Computed values

orthorhombic WO2Cl2 in Pmc21, no. 26, -3% uniaxial strain along [100], other dimensions held | rev-vdW-DF2 | calculated band gap: 1.9 eV; vs lab value: unstrained WO2Cl2 (Cc): band gap = 2.8 eV (UV-vis diffuse reflectance)
trigonal Ga2InAlP4 in P3m1, no. 156, P3m1 order with 30% unlike pairs | PET-OMat-S (machine-learned potential) | formation energy: -0.4 eV per atom